Computed values

* (111)-oriented fcc Sn surface, 10.9-Å-thick slab: DFT (LDA) vacuum work function 4.25 eV [experiment: Sn (γ): work function 4.38 eV (outgassed surface, photoelectric threshold)]
* stumpflite (PtSb), (10-10)-oriented surface, 3.7-Å-thick slab: WC vacuum work function 5.08 eV
* BiIn<sub>2</sub>SbTe<sub>6</sub>, neutral antisite In on the Te sublattice (next to 2 Bi and 1 In) in a sheet, simulation box of 20 atoms: revTPSS (remark: doubtful) vacuum work function 4.17 eV
* CoNiGeSi in Pmc21, (010) surface, 11.6 Å film: DFT (r2SCAN) vacuum work function 4.31 eV
* (010)-oriented HfNbAl<sub>6</sub> surface in C2/m, #12, 3.9-Å-thick slab: DFT (r2SCAN) vacuum work function 4.23 eV
* TiPtSi2 in Pmn21, (100) surface, 7.1 Å film: WC vacuum work function 3.85 eV
* (001)-oriented PtPdSi<sub>2</sub> surface in P2<sub>1</sub>/m, #11, 12.1-Å-thick slab: DFT-PBE vacuum work function 4.65 eV
* (110)-oriented Ru<sub>2</sub>FePb surface in Fm-3m, #225, 8.8-Å-thick slab: DFT-PBE vacuum work function 4.36 eV
* TaMoSe4, sheet: PBEsol+SOC vacuum work function 5.43 eV
* Zn<sub>2</sub>NCl in R3m, #160, 2D sheet, 2 ML: PBE+D3(BJ) (remark: doubtful) vacuum work function 3.69 eV
* VSe<sub>2</sub> in P-3m1, #164, 2D sheet, 2 ML: PBE+D3(BJ) vacuum work function 5.00 eV [experiment: VSe2 (P-3m1): work function 5 eV (film, 1 layer, 300 K, synchrotron photoemission)]
* (11-20)-oriented AuSbTe<sub>2</sub> surface in R3m, #160, 6.2-Å-thick slab: DFT-PBEsol vacuum work function 4.73 eV